We ran PBE0 on WSTe (space group R3m) and found that its computed band gap is 1.5 eV. We ran PBEsol on La2CoZrO6 (space group P4/mmm) and found that its crystallographic density D_x is 6.937 g/cc, its mean nearest-neighbour (NN) spacing is 2.083 Å, its unit-cell parameter a is 3.997 Å, its unit cell dimension c is 7.853 Å and its average nearest-neighbor distance at the 6-coordinate Zr site is 2.017 Å. We ran HSEsol on a two-dimensional structure of NiIBr (remark: doubtful) and found that its ionization potential is 6.0 eV. We ran rev-vdW-DF2 on Sn3SeO6 (space group P-1) (+1.6% biaxial strain in the (001) plane, other dimensions held) and found that its computed E_g^dir is 1.825 eV. When bcc In is calculated with PBEsol, the electronic density of states near the Fermi level (within about 0.2 eV) is 0.463 states/eV per atom, the Fermi velocity averaged over the Fermi surface is 15.10 10⁵ m/s, the single-crystal elastic constant C11 is 43.59 GPa, the single-crystal elastic constant C12 is 46.62 GPa and the single-crystal elastic constant C44 is 11.54 GPa. We ran PBEsol on Mn2PtGa (space group Pmmm) (+2% uniaxial strain along [010]) and found that its unit-cell parameter a is 2.733 Å, its unit-cell edge length b is 3.830 Å, its unit cell dimension c is 5.209 Å, its crystallographic density D_x is 11.41 g/cc, its mean nearest-neighbour (NN) spacing is 2.603 Å and its shortest Mn nearest-neighbour distance is 2.601 Å. As measured, unstrained FeCO3 (R-3c) has a volume of 9.77 Å³/atom (diffraction). When siderite (FeCO3) (+1% biaxial strain in the (11-20) plane) is calculated with SevenNet-0 (machine-learned potential), the volume is 10 Å^3/atom. We ran PBE on CoNiSnSi (space group P4mm) (remark: doubtful: it includes the strain energy of another functional's geometry) and found that its formation enthalpy is -0.1 eV atom⁻¹. When ScGe2InTe5 (space group P3m1) (+1% biaxial strain in the (0001) plane, other dimensions held) is calculated with PBE, the N(E_F) is 0.098 states/eV per atom. We ran PBE on AgAl5Se8 (space group F-43m) (-1.5% biaxial strain in the (001) plane) and found that its computed E_g^dir is 0.458 eV. When MnZrO3 (space group R-3) (+0.8% uniaxial strain along [1-100]) is calculated with PBE, the computed band gap is 2.0 eV. When Pd2TeSe (space group P-6m2) (at 1 GPa) is calculated with PBEsol, the unit-cell parameter a is 4.255 Å, the unit cell dimension c is 17.63 Å, the crystallographic density D_x is 7.562 g/cc, the mean nearest-neighbour (NN) spacing is 2.507 Å, the shortest Te nearest-neighbour distance is 2.456 Å and the maximum first-shell bond length around tellurium is 2.594 Å. When ordered LuRuGe0.5Si0.5 (space group Pmn2_1) is calculated with RPBE, the computed band gap is 0.0 eV. We ran optB88-vdW on W2Se3Te (space group P3m1) (-3% uniaxial strain along [11-20]) and found that its m_h* (harmonic average over directions) is 1.097 mₑ, its E(ε) − E(0) is 10.99 meV/atom and its uniaxial stress (+ tensile, − compressive) is -5.319 GPa. When SnCdO2 (space group P2_1/m) is calculated with LDA (remark: doubtful: it includes the strain energy of another functional's geometry), the formation enthalpy is -1.2 eV atom⁻¹. When Bi4NiGa7O18 (space group P2) is calculated with PBE+U, the formation enthalpy is -2.0 eV atom⁻¹. We ran PW91 on fluorite MgF2 (space group Fm-3m) and found that its wavenumber of the lowest-lying optical phonon at the Brillouin zone centre (negative if imaginary) is 233.0 1/cm. We ran PBE+D3(BJ) on ordered Ca0.5Ba0.5H2 (space group P-6m2) and found that its formation enthalpy is -0.5 eV atom⁻¹. In experiments on SiC (P63mc), the formation enthalpy is -65.2 kJ/mol (6H, 298 K). We ran PBE+D2 on 6H-SiC (space group P6_3mc) (remark: doubtful: it includes the strain energy of another functional's geometry) and found that its formation enthalpy is -0.3 eV atom⁻¹. When A-type Lu2O3 is calculated with r²SCAN, the single-crystal elastic constant C33 is 204.1 GPa and the single-crystal elastic constant C44 is 90.80 GPa. When Hf4SnGeSi2O16 (space group P-4m2) (-0.8% uniaxial strain along [001]) is calculated with PBEsol, the E(ε) − E(0) is 0.818 meV/atom and the uniaxial stress (+ tensile, − compressive) is -2.752 GPa. When InGaSe3 (space group R32) is calculated with MACE-MPA-0 (machine-learned potential), the single-crystal elastic constant C44 is 4.20 GPa, the VRH Poisson's ratio is 0.445, the longitudinal wave speed c_L in a polycrystal is 3.423 km/s, the transverse elastic wave velocity in the polycrystal is 1.075 km/s and the elastic-constant Debye temperature T_D is 125.8 K. We ran PBEsol on FeCoO2 (space group P3m1) (+0.75% uniaxial strain along [0001]) (remark: doubtful) and found that its uniaxial stress (+ tensile, − compressive) is 0.511 GPa. When ordered KTa0.5Nb0.5O3 (space group P4/mmm) is calculated with optB88-vdW, the formation enthalpy is -3.1 eV atom⁻¹. We ran PBEsol on In2GaAlS6 (space group P-6m2) (at 2 GPa) and found that its volume is 20 Å^3/atom. We ran PBE on ordered CdS0.5Se0.5 (space group P-4m2) and found that its computed band gap is 0.8 eV. We ran PBEsol on rock-salt SnSb (space group Fm-3m) and found that its single-crystal elastic constant C44 is 13.33 GPa. We ran PET-MAD-S 1.6 (machine-learned potential) on anatase TiO2 (space group I4_1/amd) (+2.4% uniaxial strain along [001], other dimensions held) and found that its E(ε) − E(0) is 3.688 meV/atom and its uniaxial stress (+ tensile, − compressive) is 4.425 GPa. Measurements on ZrS (P4/nmm) find a volume of 19.88 Å³/atom (diffraction). We ran PET-OMAD-S (machine-learned potential) on rock-salt ZrS (space group Fm-3m) and found that its volume is 17 Å^3/atom. We ran PBE on IrCo2 (space group P-3m1) (+1.2% uniaxial strain along [0001]) (remark: not the ground state) and found that its electronic density of states near the Fermi level (within about 0.2 eV) is 1.290 states/eV per atom, its Fermi velocity averaged over the Fermi surface is 3.162 10⁵ m/s, its spin polarisation near the Fermi level is -18.86 % and its largest local spin magnetic moment μ_spin is 1.699 μ_B. When Ge3Hf3N8 (space group R3) is calculated with PET-OMAD-S (machine-learned potential), the volume is 13 Å^3/atom. We ran MACE-MPA-0 (machine-learned potential) on Zr2Ta5C7 (space group C2/m) and found that its wavenumber of the lowest-lying optical phonon at the Brillouin zone centre (negative if imaginary) is 98.55 1/cm.